DFT results

According to PET-OMAD-S (machine-learned potential), ScGe2TaS6 (Fm-3m, No. 225) (remark: without LO-TO splitting) has a highest phonon wavenumber at q = 0 (without LO–TO splitting) of 499 1/cm.

According to PBEsol, Ti4CN3 (R-3m) has a computed E_g of 0.0 eV.

According to PBE0@PBE, a sheet of TlI (+3% biaxial strain in its plane) has a computed minimum direct band gap of 4.284 eV.

According to HSEsol, monoclinic MnSb2S4 (C2/m, No. 12) has a computed E_g of 1.6 eV. As measured, MnSb2S4 (phase not stated) has a band gap of 1.0 eV (600 to 750 K, thermal gap, electrical conductivity).

At the r²SCAN level, TaNb5N6 (Cm, No. 8) shows a mean distance between the nitrogen site and the 6 closest atoms of 2.234 Å.

At the rVV10 level, CoBN2 (P-6m2, No. 187) shows an average volume per atom of 11 Å³ per atom.

At the SevenNet-0 (machine-learned potential) level, rocksalt barium sulfide shows a shear modulus (VRH average) of 21.34 GPa, an aggregate Young's modulus Y (VRH) of 53.61 GPa, an elastic stiffness constant C11 of 75.90 GPa, an elastic stiffness constant C12 of 16.99 GPa, an elastic stiffness constant C44 of 17.16 GPa and a VRH Poisson's ratio of 0.256.

According to PBEsol, cubic zinc telluride has an average volume per atom of 28 Å³ per atom. In the lab, it shows a volume of 28.22 Å³/atom (diffraction).

According to r²SCAN, Ga2Al2SnO8 (C2/m, No. 12) (+2% (100) biaxial strain) (remark: doubtful) has a hole conductivity effective mass (directional harmonic mean) of 3.041 m_0.

At the LAK level, ordered Ge0.4Si0.6 (Imm2, No. 44) shows a computed minimum direct band gap of 0.935 eV.

According to HSE06, HfSnSe4 (P-3m1, No. 164) has a computed minimum direct band gap of 1.645 eV.

At the PBE+D3(BJ) level, WMo2S4Se2 (Cm) (+1.5% uniaxial strain along [010], other dimensions held) shows an average nearest-neighbour interatomic distance of 2.427 Å, a shortest Mo–X distance (X in the first shell) of 2.392 Å and a longest Mo bond length in the first coordination shell of 2.537 Å.

At the PBE level, ErMn2BSi (Cmcm) shows an average volume per atom of 14 Å³ per atom.

According to PBEsol, ordered In1.5Ga1.5N2Sb (Cm, No. 8) ((100) biaxial strain, ε_∥ = +3%, ε_⊥ = 0) has an average in-plane stress (tensile positive) of 4.466 GPa.

At the rev-vdW-DF2 level, FeWS3Se (P3m1, No. 156) shows a formation energy of -0.5 eV per atom.

According to PBEsol, WGe2 (I4/mmm) (+1% biaxial strain in the (100) plane, other dimensions held) has a density of states within about 0.2 eV of the Fermi energy of 0.300 states/eV per atom, a mean Fermi speed of 4.685 10⁵ m/s, a strain energy per atom of 3.930 meV/atom and an average in-plane stress (tensile positive) of 4.345 GPa.